Simulation summary

compound & symmetry & theory & energy of formation [eV per atom] & expt. \\
\hline
Eu$_2$Co$_2$SiN & Immm, no. 71 & DFT-r2SCAN & -0.61 & - \\
Th2H(NH2)N2 & Cm & r²SCAN+rVV10 & -1.12 & - \\
ordered AuI$_{0.5}$Br$_{0.5}$ & Cmme, no. 67 & r²SCAN+rVV10 & -0.07 & - \\
ScOsSi & P$\bar{6}$2m, no. 189 & DFT-PBEsol & -0.86 & - \\
CuP$_4$Se$_3$Cl & P2$_1$/c, no. 14 & r²SCAN+rVV10 & -0.24 & - \\
YBiO$_2$Br$_2$ & Pmma, no. 51 & DFT-r2SCAN & -2.23 & - \\
Th2PaO5Te & P4/nmm & r²SCAN+rVV10 & -3.67 & - \\
InBO$_2$ & Cmc2$_1$, no. 36 & r²SCAN+rVV10 & -1.89 & - \\
SrAl$_2$Se$_4$ & Cccm, no. 66 & r²SCAN+rVV10 & -1.46 & - \\
Cs$_3$ScV$_2$O$_8$ & P$\bar{3}$m1, no. 164 & DFT-r2SCAN & -2.76 & - \\
Rb$_2$CF$_6$ & I$\bar{4}$2m, no. 121 & DFT-PBE & -2.18 & - \\
K$_2$PtBr$_4$ & P4/mmm, no. 123 & r²SCAN+rVV10 & -1.27 & formation enthalpy -923.4 kJ/mol \\
RbCdCl$_3$ & Pnma, no. 62 & r²SCAN+rVV10 & -1.83 & formation enthalpy -856.3 kJ/mol, or -1.775 eV per atom (by solution calorimetry) \\
Ga$_2$TeS$_2$ & I4$_1$md, no. 109 & HSE06+D3 & -0.68 & - \\
monoclinic ZnMoO$_4$ & - & r²SCAN+D4 & -2.02 & ZnMoO4 (P-1): formation enthalpy -1139.7 kJ/mol, or -1.9687 eV/atom \\
KVO$_3$ & Pbcm, no. 57 & DFT-r2SCAN & -2.54 & formation enthalpy -1170 kJ/mol (orthorhombic) \\
BiCuTe2 & P3m1 & r²SCAN+rVV10 & -0.15 & BiCuTe2 (phase not stated): formation enthalpy -61.3 kJ/mol, or -0.159 eV/atom (298 K, EMF) \\
TlI & I4/mmm & r²SCAN+rVV10 & -0.45 & TlI (Cmcm): formation enthalpy -123.8 kJ/mol (298 K) \\
2H-AuAlO2 & P63/mmc & r²SCAN+rVV10 & -2.12 & - \\
ScPtSn & P$\bar{6}$2m, no. 189 & DFT-r2SCAN & -1.07 & - \\
GaNbO$_4$ & C2/m, no. 12 & r²SCAN+D4 & -2.60 & - \\
3R-MoS2 & R3m & r²SCAN+rVV10 & -0.99 & MoS2 (molybdenite, C7, P63/mmc): formation enthalpy -276.1 kJ/mol (298.15 K) \\
InCu$_{4}$Tb & F$\bar{4}$3m, no. 216 & DFT-r2SCAN & -0.32 & - \\
ThO$_2$ & Fm$\bar{3}$m, no. 225 & DFT-r2SCAN & -4.19 & formation enthalpy -293.2 kcal/mol (face-centered cubic, 298 K) \\
TlBrCl & I4$_1$, no. 80 & r²SCAN+rVV10 & -0.87 & - \\
Ga2SeS & R3m & HSE06+D3 & -0.71 & - \\
AuO$_2$ & P4$_2$/mnm, no. 136 & DFT-r2SCAN & 0.11 & - \\
NaLaVO$_4$ & P4/nmm, no. 129 & DFT-r2SCAN & -2.95 & - \\
CeNiSi & I41md & DFT-r2SCAN & -0.74 & - \\
BaSrIr4 & F-43m & DFT-PBE & -0.14 & - \\
K2Ag2Ca3Br10 & C2/m & r²SCAN+rVV10 & -1.79 & - \\
CuSe & P-3m1 & DFT-PBE & -0.09 & CuSe (α, P63/mmc): formation enthalpy -39.5 kJ/mol (298.15 K, direct synthesis calorimetry) \\